[DFT-PBEsol] LiAgSnN2 in P-4m2: average volume per atom = 14 Å3/atom
[DFT-r2SCAN] ordered Sc0.25Ga0.25Al0.5N in Pm, ordered Pm structure with 46% unlike-atom pairs: average volume per atom = 12 Å3/atom
[DFT-HSE06] chalcopyrite-type CuPN2, ε_biax = +0.8% in the (100) plane: average volume per atom = 10 Å3/atom
[DFT-r2SCAN] tantalum tungsten nitride (Ta2WN3) in P-6: average volume per atom = 11 Å3/atom
[DFT-PBEsol] AsPO4 in I41/a, 6 GPa: average volume per atom = 10 Å3/atom; vs experimental value: AsPO4 (Pnma) at ambient pressure: volume 12.71 Å³/atom (diffraction)
[PET-MAD-S 1.6 (machine-learned potential)] zirconium titanium tantalum nitride (Zr4TiTaN6) in Amm2, ε_biax = +2% in the (100) plane: average volume per atom = 12 Å3/atom
[DFT-r2SCAN] CsCl-type lead(II) selenide: average volume per atom = 27 Å3/atom; vs experimental value: PbSe (Fm-3m): volume 28.71 Å³/atom (diffraction)
[PET-OMat-S (machine-learned potential)] Cu3AsTe4 in Pmn21, ε_biax = +1.5% in the (001) plane: average volume per atom = 28 Å3/atom
[PET-OMat-S (machine-learned potential)] lanthanum cobalt hydride (LaCoH5) in Immm, 2 GPa: average volume per atom = 9 Å3/atom
[DFT-HSE06] cesium thallium lithium bromide (CsTlLi2Br4) in I-42m: average volume per atom = 35 Å3/atom
[r2SCAN+D3(BJ)] C2H6Cl2SO in P21: average volume per atom = 13 Å3/atom
[r2SCAN+D3(BJ)] hafnium titanium tin sulfide (HfTiSnS6) in R-3, ordered R-3 structure with 0% unlike-atom pairs: average volume per atom = 22 Å3/atom
[DFT-r2SCAN] LaCo2Ga intermetallic in P63/mmc: average volume per atom = 19 Å3/atom
[DFT-PBEsol] CoAuAgIn in I-4m2, at 6 GPa: average volume per atom = 15 Å3/atom
[HISS] Ti4RuNiAl6 in Imm2: average volume per atom = 15 Å3/atom
[PET-OMat-S (machine-learned potential)] MnPt6Ni intermetallic in P4/mmm: average volume per atom = 15 Å3/atom
[optB88-vdW] hafnium zinc gallium nitride (Hf4ZnGaN2) in P-6m2: average volume per atom = 16 Å3/atom
[SevenNet-0 (machine-learned potential)] Lu2RhCuGe4 in Amm2: average volume per atom = 18 Å3/atom
[EAM (force field)] Au9CuNi2 intermetallic in Cmmm: average volume per atom = 16 Å3/atom
[MACE-MPA-0 (machine-learned potential)] Cd2Sn2SiO8 in C2/m: average volume per atom = 13 Å3/atom
[MS0] Be2Hf intermetallic in P6/mmm: average volume per atom = 13 Å3/atom
[PET-OMat-S (machine-learned potential)] barium copper oxide (Ba2Cu3O5) in Cmmm: average volume per atom = 15 Å3/atom
[rev-vdW-DF2] arsenic monosulfide in C2/c, 3 GPa: average volume per atom = 21 Å3/atom; vs experimental value: AsS (C2/c) at ambient pressure: volume 25.36 Å³/atom (diffraction)
[DFT (LDA)] AgSnZnMnSe4 in C2, spin-parallel state: average volume per atom = 25 Å3/atom